According to PBE, AgPt in Pmmn, No. 59 (m/n superlattice, m = 4, n = 4) has a ρ of 15.22 g cm⁻³, an average nearest-neighbour interatomic distance of 2.818 Å, a unit-cell parameter a of 2.834 Å, a unit-cell parameter b of 3.987 Å, a unit-cell edge length c of 11.70 Å and an average distance from Ag to its 12 nearest neighbors of 2.884 Å.
At the r2SCAN level, ordered In₀.₂₅Al₀.₇₅As₀.₅P₀.₅ in Amm2, No. 38 (m/n superlattice, m = 3, n = 3) shows a ρ of 3.697 g cm⁻³, an average nearest-neighbour interatomic distance of 2.427 Å, a unit-cell parameter a of 4.020 Å, a unit-cell parameter b of 8.032 Å, a unit-cell edge length c of 34.02 Å and an average distance from As to its 4 nearest neighbors of 2.489 Å.
According to PBEsol, Ag₂Cu₂NiPdSn₂ in Pm, No. 6 (m/n superlattice, m = 3, n = 3) has a ρ of 10.10 g cm⁻³, an average nearest-neighbour interatomic distance of 2.689 Å, a unit-cell parameter a of 5.516 Å, a unit-cell parameter b of 4.463 Å, a unit-cell edge length c of 14.95 Å and a lattice angle β of the conventional cell of 91.32 deg.
At the r2SCAN level, ordered Ta₀.₅Nb₀.₅WGeSi₃ in Pc, No. 7 (m/n superlattice, m = 2, n = 2) shows a ρ of 9.200 g cm⁻³, an average nearest-neighbour interatomic distance of 2.638 Å, a unit-cell parameter a of 6.557 Å, a unit-cell parameter b of 6.531 Å, a unit-cell edge length c of 8.684 Å and a lattice angle β of the conventional cell of 112.0 deg.
At the PBEsol level, A-type scandium oxide shows a ρ of 4.239 g cm⁻³, an average nearest-neighbour interatomic distance of 2.093 Å, a unit-cell parameter a of 3.356 Å, a unit-cell edge length c of 5.538 Å and an average distance from Sc to its 7 nearest neighbors of 2.200 Å. Measurements on Sc2O3 (Ia-3) find a density of 3.86 g/cm³ (calculated theoretical (pore-free) density).
According to PBEsol, Hf₄CN in I4̄m2, No. 119 has a ρ of 12.97 g cm⁻³, an average nearest-neighbour interatomic distance of 2.226 Å, a unit-cell parameter a of 4.487 Å, a unit-cell edge length c of 9.409 Å and an average distance from Hf to its 3 nearest neighbors of 2.240 Å.
At the PBE level, ordered Sc₀.₅Al₀.₂₅Ga₀.₂₅N in P4/mmm, No. 123 (m/n superlattice, m = 2, n = 2) shows a ρ of 4.787 g cm⁻³, an average nearest-neighbour interatomic distance of 2.157 Å, a unit-cell parameter a of 3.091 Å, a unit-cell edge length c of 17.62 Å, an average distance from Ga to its 6 nearest neighbors of 2.215 Å and an average distance from Al to its 6 nearest neighbors of 2.167 Å.
According to PBEsol, LiCuClBr in Pm, No. 6 (m/n superlattice, m = 2, n = 2) has a ρ of 3.670 g cm⁻³, an average nearest-neighbour interatomic distance of 2.346 Å, a unit-cell parameter a of 6.735 Å, a unit-cell parameter b of 3.903 Å, a unit-cell edge length c of 12.79 Å and a lattice angle β of the conventional cell of 90.09 deg.
At the PBE level, HfTiN in Cmmm, No. 65 (m/n superlattice, m = 1, n = 1) shows a ρ of 9.525 g cm⁻³, an average nearest-neighbour interatomic distance of 2.141 Å, a unit-cell parameter a of 7.027 Å, a unit-cell parameter b of 7.563 Å, a unit-cell edge length c of 3.154 Å and an average distance from Ti to its 3 nearest neighbors of 2.110 Å.
At the PBE level, ordered Mo₀.₅W₀.₅O₃ in P4mm, No. 99 (m/n superlattice, m = 1, n = 1) shows a ρ of 5.382 g cm⁻³, an average nearest-neighbour interatomic distance of 1.815 Å, a unit-cell parameter a of 5.313 Å, a unit-cell edge length c of 4.107 Å, an average distance from W to its 5 nearest neighbors of 1.875 Å and an average distance from Mo to its 5 nearest neighbors of 1.865 Å.
According to PBE, TiSnO₄ in Cmmm, No. 65 (m/n superlattice, m = 1, n = 1) has a ρ of 5.503 g cm⁻³, an average nearest-neighbour interatomic distance of 2.001 Å, a unit-cell parameter a of 6.695 Å, a unit-cell parameter b of 6.719 Å, a unit-cell edge length c of 3.093 Å and an average distance from Sn to its 6 nearest neighbors of 2.075 Å.
According to PBEsol, Ga2AlInO6 in Pm (2 + 2 superlattice) has a ρ of 5.658 g cm⁻³, an average nearest-neighbour interatomic distance of 1.889 Å, a unit-cell parameter a of 5.929 Å, a unit-cell parameter b of 3.092 Å, a unit-cell edge length c of 12.40 Å and a lattice angle β of the conventional cell of 103.1 deg.
According to PBE, CoNiP₂ in P3̄m1, No. 164 has a ρ of 6.070 g cm⁻³, an average nearest-neighbour interatomic distance of 2.300 Å, a unit-cell parameter a of 3.411 Å, a unit-cell edge length c of 4.874 Å and an average distance from P to its 6 nearest neighbors of 2.317 Å.
At the PBEsol level, SnSi2GeO8 in P-4m2 (1 + 1 superlattice) shows a ρ of 2.527 g cm⁻³, an average nearest-neighbour interatomic distance of 1.646 Å, a unit-cell parameter a of 5.559 Å, a unit-cell edge length c of 7.985 Å, an average distance from Ge to its 4 nearest neighbors of 1.725 Å and an average distance from Sn to its 4 nearest neighbors of 1.898 Å.
According to PBE, Ge2N2O in Cmc21 has a ρ of 4.375 g cm⁻³, an average nearest-neighbour interatomic distance of 1.816 Å, a unit-cell parameter a of 9.459 Å, a unit-cell parameter b of 5.850 Å, a unit-cell edge length c of 5.193 Å and an average distance from Ge to its 4 nearest neighbors of 1.841 Å. When Ge2N2O (Cmc21) is measured, a = 9.312, b = 5.755, c = 5.105 Å (time-of-flight neutron diffraction, on the paper's own axes).
At the PBEsol level, Fe2TeSeS2 in Pm (2 + 2 superlattice) shows a ρ of 6.783 g cm⁻³, an average nearest-neighbour interatomic distance of 2.282 Å, a unit-cell parameter a of 4.690 Å, a unit-cell parameter b of 3.532 Å, a unit-cell edge length c of 11.30 Å and a lattice angle β of the conventional cell of 90.07 deg.
At the LDA level, CuAgGa₂O₄ in P3m1, No. 156 (m/n superlattice, m = 2, n = 2) shows a ρ of 6.439 g cm⁻³, an average nearest-neighbour interatomic distance of 1.898 Å, a unit-cell parameter a of 3.117 Å, a unit-cell edge length c of 22.97 Å, an average distance from Ag to its 4 nearest neighbors of 2.266 Å and an average distance from Cu to its 4 nearest neighbors of 1.999 Å.
At the PBEsol level, HfNbSi2C4 in P3m1 (1 + 1 superlattice) shows a ρ of 6.205 g cm⁻³, an average nearest-neighbour interatomic distance of 1.951 Å, a unit-cell parameter a of 3.266 Å, a unit-cell edge length c of 10.88 Å, an average distance from Hf to its 4 nearest neighbors of 2.120 Å and an average distance from Nb to its 4 nearest neighbors of 2.067 Å.
At the PBE level, FeRuCo₃Ni₃ in Pmm2, No. 25 (m/n superlattice, m = 2, n = 2) shows a ρ of 9.265 g cm⁻³, an average nearest-neighbour interatomic distance of 2.505 Å, a unit-cell parameter a of 3.595 Å, a unit-cell parameter b of 3.599 Å, a unit-cell edge length c of 14.12 Å and an average distance from Fe to its 12 nearest neighbors of 2.513 Å.
At the PBEsol level, ordered CaTe₀.₅Se₀.₅ in P4/nmm, No. 129 (m/n superlattice, m = 4, n = 4) shows a ρ of 4.194 g cm⁻³, an average nearest-neighbour interatomic distance of 2.963 Å, a unit-cell parameter a of 4.321 Å, a unit-cell edge length c of 24.32 Å, an average distance from Te to its 6 nearest neighbors of 3.093 Å and an average distance from Se to its 6 nearest neighbors of 3.008 Å.
According to PBE, MnFeCo2Pt2Ni2 in P4mm (1 + 1 superlattice) has a ρ of 12.13 g cm⁻³, an average nearest-neighbour interatomic distance of 2.524 Å, a unit-cell parameter a of 3.770 Å, a unit-cell edge length c of 7.092 Å, an average distance from Fe to its 12 nearest neighbors of 2.604 Å and an average distance from Mn to its 12 nearest neighbors of 2.628 Å.
According to r2SCAN, ordered Si₀.₅Ge₀.₅O₂ in F4̄3m, No. 216 (m/n superlattice, m = 1, n = 1) has a ρ of 2.431 g cm⁻³, an average nearest-neighbour interatomic distance of 1.623 Å, a unit-cell parameter a of 7.664 Å, an average distance from Si to its 4 nearest neighbors of 1.604 Å and an average distance from Ge to its 4 nearest neighbors of 1.714 Å.
At the PBE+D3(BJ) level, MoTeSe in R3m, No. 160 shows a ρ of 7.697 g cm⁻³, an average nearest-neighbour interatomic distance of 2.596 Å, a unit-cell parameter a of 3.393 Å, a unit-cell edge length c of 19.63 Å and an average distance from Te to its 3 nearest neighbors of 2.713 Å.
At the PBE level, Ba6PNBi2 in P-3m1 (1 + 1 superlattice) shows a ρ of 5.352 g cm⁻³, an average nearest-neighbour interatomic distance of 3.027 Å, a unit-cell parameter a of 7.931 Å, a unit-cell edge length c of 7.330 Å, an average distance from N to its 6 nearest neighbors of 2.759 Å and an average distance from P to its 6 nearest neighbors of 3.022 Å.